Calculated properties

When wurtzite GaAs (P63mc) is calculated with r²SCAN, the mean distance to the nearest neighbour is 2.451 Å, the lattice constant a is 3.994 Å, the lattice constant c is 6.587 Å and the mean distance from Ga to its 4 nearest neighbours is 2.454 Å. In experiments on it, a = 3.989, c = 6.564 Å (powder).

When cubic intermetallic MnCoPtGa (F-43m) is calculated with mBEEF (remark: doubtful: it includes the strain energy of another functional's geometry), the formation energy is -0.64 eV per atom.